Calculated properties

- Sc2MgHfO6 in R-3, at 3 GPa: r²SCAN+rVV10 (remark: doubtful) conduction-band effective mass 1.41 m_0
- Cs2F6FeNa in Fm-3m: optB88-vdW volume 16.6 A^3/atom; vs expt.: volume 16.68 Å³/atom (diffraction)
- cubic HfO3Pb, under an applied pressure of 4 GPa: DFT-PBEsol computed lowest direct bandgap 2.397 eV; vs expt.: HfO3Pb (perovskite, Pbam) at ambient pressure: band gap 3.4 eV (optical measurement)
- Sr2TiZrSe6 in P4/mmm: LAK (remark: doubtful: it includes the strain energy of another functional's geometry) formation energy from the elements -1.44 eV atom⁻¹